CsSbS₂ (P2₁/c), geometry from r2SCAN plus rVV10 nonlocal correlation
functional: G0W0 from PBE
theoretical smallest valence-to-conduction band separation at the same k-point: 3.11 eV

orthorhombic perovskite strontium zirconium oxide (Pnma)
functional: r2SCANh
average volume per atom: 13.8 Å³ per atom
measured: volume = 13.79 Å³/atom (diffraction)

marcasite iron ditelluride, based on the r2SCAN crystal structure
functional: hybrid DFT (HSE06)
theoretical bandgap: 1.09 eV
measured: band gap = 0.92 eV (marcasite, polycrystal, thermal gap, from data above 600 K)

antigorite m = 17 (Mg₄₈Si₃₄O₈₅(OH)₆₂)
functional: BLYP
G (polycrystalline average): 35.6 GPa
E (polycrystalline average): 87.9 GPa
isotropic Poisson's ratio: 0.233
elastic tensor component C11: 55.0 GPa
elastic tensor component C12: 9.0 GPa
elastic tensor component C13: 11.4 GPa

Sr₄V₂O₄(Se₂O₅)(SeO₃)₄ (Fdd2)
functional: optB88-vdW
E_form: -1.97 eV/atom

ZnSeO3 (Pbca)
functional: vdW-DF-cx
E_form: -1.13 eV/atom
measured: ZnSeO3 (phase not stated): formation enthalpy = -155.9 kcal/mol (298 K)

PbFeO(BO₃) (Pnma)
functional: PBE0, Reuss's bound, as under hydrostatic pressure
compression modulus: 55 GPa

tetragonal potassium hydrogen fluoride
functional: r2SCAN+D3
lattice parameter along the a axis: 5.585 Å
cell parameter along the c axis: 6.676 Å
measured: a = 5.67, c = 6.81 Å (tetragonal)

rock-salt europium(II) oxide
functional: optB88-vdW
elastic tensor component C33: 220 GPa
elastic tensor component C44: 55.0 GPa
elastic tensor component C66: 55.0 GPa
measured: C44 = 54 GPa (ultrasonic velocity)

defect stannite HgIn₂Te₄
functional: r2SCAN+D4
theoretical bandgap: 0.89 eV
measured: band gap = 0.9 eV (defect stannite, single crystal, 300 K, direct, E perpendicular to c, electroreflectance)

scheelite gadolinium lithium fluoride
functional: BLYP
total (electronic + ionic) dielectric constant: 8.8

GdPt (Pnma)
functional: RPBE
spin moment per Gd atom: 6.97 Bohr magnetons